PBEsol predicts that InGaN2 [P3m1] has an average volume per atom of 13.4 Å³ per atom. Experiment gives S2Ta (P63/mmc) a formation enthalpy of -354 kJ/mol (powder, Kubaschewski's thermochemical tables). optB88-vdW gives 2H-S2Ta (remark: doubtful: it includes the strain energy of another functional's geometry) an E_form of -1.28 eV atom⁻¹.